When rock-salt cadmium selenide is calculated with GGA-PBE (remark: doubtful), the density of states within about 0.4 eV of the Fermi level is 0.158 states/eV per atom. When Hg substituting for Ga in In3GaO6 [R3] (1 in 4) is calculated with DFT-LDA, the net spin moment of the cell is 0.999 μB and the largest spin moment on one atom is 0.182 μB. We ran PBE0 on Ti4N4Cl3Br [Fmm2] and found that its computed band gap is 2.33 eV. When the (11-20) surface plane of TiO2 (titania) [P6222] (slab thickness = 9.5 Å) is calculated with GGA-PBEsol, the surface energy is 0.65 J/m2. Experiment gives TiO2 (rutile, P42/mnm) a mean surface energy of 2.2 J/m² (anhydrous surface). We ran r²SCAN on SiGe [P-6m2] and found that its lattice constant a is 3.907 Å, its lattice constant c is 6.455 Å, its density is 3.920 g/cm³, its mean distance to the nearest neighbour is 2.382 Å and its shortest distance between two atoms other than H is 2.367 Å. When PdPt3GeSi3 [Pm] is calculated with r²SCAN (remark: doubtful: the average over energy may be far from the value at the Fermi level itself, and can even change the other way), the density of states within about 0.4 eV of the Fermi level is 0.248 states/eV per atom. We ran r²SCAN on the point defect Pt_Au in Mg5Au [R32] (1 out of 4) (remark: doubtful: it includes the strain energy of another functional's geometry) and found that its substitution energy is -0.67 eV. When SiO2 [Pna21] is calculated with PW91, the volume is 14.0 Å³/atom. In experiments on SiO2 (P3121), the volume is 12.56 Å³/atom (diffraction). When LaNiPt4 [Cmmm] is calculated with GGA-PBEsol, the density of states within about 0.4 eV of the Fermi level is 0.817 states/eV per atom, the highest zone-centre vibration of the computed cell is 270.2 cm⁻¹ and the energy of mixing from LaNi5 and LaPt5 in the P6/mmm structure is -40.49 meV/atom. When the (11-20) surface of LaYO3 [P3m1] (7.6 Å film) is calculated with r²SCAN, the ionization energy is 4.34 eV. We ran r²SCAN+D3(BJ) on a 2D form of AgNO2 (silver nitrite) [Imm2] (3L) and found that its mean distance to the nearest neighbour is 1.483 Å, its height between the outermost atoms is 8.936 Å and its mean spacing of the layers is 3.344 Å. When the point defect Al_Fe (next to 6 Fe, 4 Ni and 2 Pt) in Fe2PtNi [P2/m] (1 out of 16) is calculated with GGA-PBE, the density of states within about 0.4 eV of the Fermi level is 0.981 states/eV per atom, the spin polarisation near the Fermi level is -52.50 %, the net spin moment of the cell is 47.92 μB and the largest spin moment on one atom is 2.850 μB. When WMo(010) [Cmmm] (slab thickness = 13.4 Å) is calculated with DFT-LDA (remark: doubtful: it includes the strain energy of another functional's geometry), the surface energy is 3.40 J/m2. We ran PET-OMat-S (machine-learned potential) on BaCaMoWO8 [I-4] and found that its volume is 15.6 Å³/atom. We ran GGA-PBE on HfVO4 [Cmmm] and found that its density of states within about 0.2 eV of the Fermi level is 0.500 states/eV per atom, its spin polarisation near the Fermi level is 100 % and its largest spin moment on one atom is 1.028 μB. We ran RPBE on In2AsSb(11-20) [P3m1] (slab thickness = 8.9 Å) (remark: doubtful: it includes the strain energy of another functional's geometry) and found that its surface energy is 0.21 J/m2. We ran r²SCAN on the point defect P_O (site 1 of 4) in orthorhombic lanthanum tantalate (dopant: P, 6.25%) and found that its computed widest gap near the Fermi level is 1.512 eV and its computed gap between filled and empty levels is 0.980 eV. We ran DFT-LDA on Zr substituting for Hf (next to 5 C and 1 N) in Hf6C5N [C2/m] (16.7% Zr) and found that its density of states within about 0.4 eV of the Fermi level is 0.154 states/eV per atom. When Ga2AlPAs2 [Imm2] is calculated with GGA-PBEsol, the lowest optical phonon at the zone centre (negative if imaginary) is 75.56 cm⁻¹. When HfCl4 [P2/c] is calculated with PBE+D3(BJ), the lattice constant a is 6.311 Å, the lattice constant b is 7.376 Å, the lattice constant c is 6.186 Å, the density is 3.899 g/cm³, the mean distance to the nearest neighbour is 2.385 Å and the β of the conventional cell is 108.7 °. Experimentally, it has a = 6.327, b = 7.377, c = 6.2 Å (diffraction, on the paper's own axes) and a density of 3.9 g/cm³. We ran PET-OMat-S (machine-learned potential) on VWN2 [Imm2] and found that its volume is 9.5 Å³/atom. We ran PET-OMAD-S (machine-learned potential) on Cu2AlN2I(100) [I-4m2] (slab thickness = 7.6 Å) and found that its surface energy is 0.37 J/m2. We ran r²SCAN+D3(BJ) on a sheet of rhombohedral Bi2Se3 [R-3m] (1 layer) and found that its ionization energy is 6.20 eV. We ran DFT-LDA on FePt2Ni(110) [P4/mmm] (slab thickness = 5.8 Å) and found that its density of states within about 0.2 eV of the Fermi level is 1.451 states/eV per atom, its spin polarisation near the Fermi level is -49.73 % and its largest spin moment on one atom is 3.193 μB. When a 2D form of MgPb3I8 [P2/m] (1-layer) is calculated with PBEsol+D3, the ionization energy is 6.16 eV. When InGaN2(100) [Pmn21] (slab thickness = 5.0 Å) is calculated with PET-MAD-S 1.6 (machine-learned potential), the surface energy is 1.57 J/m2. When Sc4Al3Ru [Im-3m] is calculated with r²SCAN, the volume is 18.4 Å³/atom. We ran r²SCAN+rVV10 on a 2D form of alpha-molybdic oxide [Pnma] (1-layer) and found that its hole mass (harmonic mean over directions) is 1.161 m_e. We ran GGA-PBEsol on Nb5Sb4(001) [I4/m] (slab thickness = 3.6 Å) and found that its computed band gap is 0.00 eV. When bulk Nb5Sb4 (I4/m) is measured, the band gap is 0 eV (a metal, no gap). When the (110) surface of L10 NiPd [P4/mmm] (9.6 Å film) is calculated with EAM (force field), the surface energy is 1.64 J/m2. When VAg3 [Pm-3m] is calculated with GGA-PBE, the lattice constant a is 4.131 Å, the density is 8.825 g/cm³, the mean distance to the nearest neighbour is 2.921 Å and the shortest distance between two atoms is 2.921 Å. When NbW(010) [Cmme] (slab thickness = 9.2 Å) is calculated with GGA-PBEsol (remark: doubtful: it includes the strain energy of another functional's geometry), the surface energy is 2.98 J/m2.